ZnSnN₂ [P6̄m2] (uniaxial strain ∥ [11̄00]: -1%) was studied in GGA-PBEsol, where its mean transverse strain equals 0.363 %.
ScAl2BN4 [Pm] was studied in GGA-PBE, where its calculated smallest direct gap equals 2.531 eV.
InGaSe2 [P-6m2] (-0.8% biaxial strain in the (0001) plane) was studied in GLLB-SC, where its hole mass (harmonic mean over directions) equals 0.336 m_e.
W₂PtS₆ [P3m1] was studied in DFT-LDA (remark: doubtful: it includes the strain energy of another functional's geometry), where its formation energy equals -0.62 eV/atom.
Within GGA-PBE, GaAl₂N₃ [Cmc2₁] is found to have a density of 4.168 g/cm³, a mean distance to the nearest neighbour of 1.911 Å, a lattice constant a of 9.470 Å, a lattice constant b of 5.465 Å, a lattice constant c of 5.102 Å and a mean distance from the Ga site to its 4 nearest neighbours of 1.974 Å.
Within r²SCAN, PtIrGeSi [Pm] (lattice parameters set to PtNiGeSi values) is found to have a density of states within about 0.2 eV of the Fermi level of 0.148 states/eV per atom.
CsCl-type ScPt was studied in SCAN, where its density of states within about 0.2 eV of the Fermi level equals 0.468 states/eV per atom and its mean Fermi velocity equals 9.253 10⁵ m/s.
H₄CuO₂Cl₂ [C2/m] was studied in HSE03 (remark: not the ground state), where its calculated band gap equals 2.78 eV.
Ba₂RuTaO₆ [P4/mmm] was studied in GGA-PBE, where its density of states within about 0.2 eV of the Fermi level equals 0.285 states/eV per atom, its spin polarisation near the Fermi level equals -35.50 % and its largest spin moment on one atom equals 0.580 μB.
Fe3RhCo2 [Pmma] was studied in MACE-MPA-0 (machine-learned potential), where its bulk modulus equals 207 GPa.
Ta₂O₅ [Cmmm] (+2.25% isotropic strain within the (001) plane) was studied in r²SCAN, where its energy relative to the unstrained cell equals 24.63 meV/atom and its mean in-plane stress, positive in tension equals 12.01 GPa.
Within GGA-PBEsol, PtCo3SnS2 [R-3m] (-1.6% uniaxial strain along [0001]) is found to have a volume of 14.4 Å³/atom.
Sc₂GeHfO₇ [Cm] was studied in r²SCAN, where its calculated band gap equals 5.00 eV.
Within GFN1-xTB (tight binding), SiGe [P3m1] (+3% isotropic strain within the (112̄0) plane) is found to have an energy relative to the unstrained cell of 18.44 meV/atom and a mean in-plane stress, positive in tension of 4.037 GPa.
A sheet of WMoTe4 (+6% uniaxial strain along a shortest lattice vector, other dimensions held) was studied in HSE03, where its electron affinity equals 4.07 eV.
polar orthorhombic ZrO₂ (uniaxial strain ∥ [001]: -0.8%) was studied in GGA-PBE (remark: without LO-TO splitting), where its highest zone-center phonon equals 699 cm-1. Measurements on unstrained ZrO2 (monoclinic, P21/c) find a highest zone-centre phonon of 753 cm⁻¹ (powder, Raman spectroscopy).